First-principles data

1. rock-salt CaO (space group Fm-3m), +0.8% uniaxial strain along [111]: GW (G0W0@PBE) calculated smallest direct gap 6.376 eV; vs experimental value: unstrained CaO (NaCl type, Fm-3m): smallest direct gap 6.88 eV (single crystal, 2 K, direct gap at X point)
2. ordered Sc0.5Ga0.5N (space group R-3m, rhombohedral), pressurized to 16 GPa: TASK calculated smallest direct gap 3.856 eV
3. 2H-SiC, +2.25% [0001]/[11-20] shear strain: GFN1-xTB (tight binding) calculated smallest direct gap 4.205 eV; vs experimental value: unstrained SiC (3C, F-43m): smallest direct gap 6.0 eV (298 K)
4. Ga2AlN3 (space group P3m1, trigonal), under biaxial strain of +1% in the (0001) plane: PBE calculated smallest direct gap 2.075 eV; vs experimental value: Ga2AlN3 (alloy, P63mc): band gap 4.09 eV (film, photoluminescence peak)
5. ordered Ge0.5Si0.5C (space group R3m, rhombohedral), under biaxial strain of +2.4% in the (0001) plane: PBEsol calculated smallest direct gap 1.838 eV
6. ordered In0.25Ga0.5Al0.25As (space group P-4m2, tetragonal): GW (G0W0@PBE) calculated smallest direct gap 1.111 eV
7. AlSb, +3% axial strain along [001] at fixed cross-section: HSE06 calculated smallest direct gap 2.042 eV; vs experimental value: unstrained AlSb (zincblende, F-43m): smallest direct gap 2.3 eV (0 K, at zone centre)
8. CuAu-ordered GaAlAs2 (space group P-4m2), +2.4% biaxial strain in the (110) plane, other dimensions held: HSE06 calculated smallest direct gap 1.489 eV
9. InI (space group Cmcm, orthorhombic), pressurized to 3 GPa: PBE0 calculated smallest direct gap 1.627 eV
10. YSc2InN4 (space group Cmmm, orthorhombic): PBEsol calculated smallest direct gap 0.693 eV
11. rhombohedral GeTe: PBE calculated smallest direct gap 0.497 eV
12. rhombohedral KNbO3, pressurized to 2 GPa: HSE06@PBE calculated smallest direct gap 4.716 eV
13. CsCl-type KCl: LDA (VWN) calculated smallest direct gap 4.931 eV; vs experimental value: KCl (Fm-3m): band gap 8.4 eV (direct)
14. ordered Sn0.5Ge0.25Si0.25 (space group P-4m2, tetragonal): B3LYP calculated smallest direct gap 1.002 eV
15. TiOS (space group P213, cubic), fixed ZrOS cell: HSE06 calculated smallest direct gap 2.889 eV
16. zincblende ZnO, pressurized to 5 GPa: HSE06@PBE calculated smallest direct gap 2.542 eV; vs experimental value: ZnO (zinc blende, F-43m) at ambient pressure: band gap 3.27 eV
17. Cs3Bi (space group Fm-3m, cubic): GW (G0W0@LDA) calculated smallest direct gap 1.350 eV
18. cubic Li3Bi (space group Fm-3m, cubic): HSE06@PBE calculated smallest direct gap 1.723 eV
19. CaMg2As2 (space group P-3m1, trigonal), pressurized to 1 GPa: LDA calculated smallest direct gap 1.719 eV
20. CdZnS2 (space group R3m): RPBE calculated smallest direct gap 1.565 eV
21. monoclinic ZrO2, pressurized to 3 GPa: HSE06@PBE calculated smallest direct gap 5.726 eV; vs experimental value: ZrO2 (monoclinic, P21/c) at ambient pressure: smallest direct gap 5.3 eV (electron energy loss spectroscopy)
22. KMgH3 (space group Pm-3m), -0.75% uniaxial strain along [111]: PBEsol calculated smallest direct gap 4.569 eV
23. InAl2N3 (space group P3m1, trigonal): HSE06 calculated smallest direct gap 2.341 eV
24. delafossite AgInO2, pressurized to 8 GPa: HSE06@PBE calculated smallest direct gap 2.752 eV; vs experimental value: AgInO2 (3-layer polytype, R-3m) at ambient pressure: smallest direct gap 3.0 eV (powder, diffuse reflectance)
25. GaBAs2 (space group P-4m2, tetragonal), under biaxial strain of -1.2% in the (001) plane: HSE06 calculated smallest direct gap 1.416 eV
26. ordered Sc0.5Ga0.5YN2 (space group R-3m, rhombohedral), fixed ScIn2GaN4 cell: PBEsol calculated smallest direct gap 1.155 eV
27. RbYS2 (space group R-3m, rhombohedral): PBEsol calculated smallest direct gap 2.831 eV
28. Ga2BAs3 (space group I-4m2, tetragonal): HSE06@PBE calculated smallest direct gap 1.251 eV
29. CaCN2 (space group R-3m, rhombohedral): LDA calculated smallest direct gap 4.193 eV
30. 1T-SnS2, under biaxial strain of -3% in the (0001) plane, other dimensions fixed: PBE+D3 calculated smallest direct gap 1.912 eV; vs experimental value: unstrained SnS2 (CdI2 type, P-3m1): smallest direct gap 2.88 eV (single crystal, forbidden direct transitions, optical absorption)
31. zinc-blende ZnS (space group F-43m): HSE06 calculated smallest direct gap 3.476 eV; vs experimental value: band gap 3.54 eV (zincblende, 300 K, direct)
32. zincblende CdS: GW (G0W0@PBE) calculated smallest direct gap 1.942 eV; vs experimental value: band gap 2.42 eV (sphalerite, 298 K)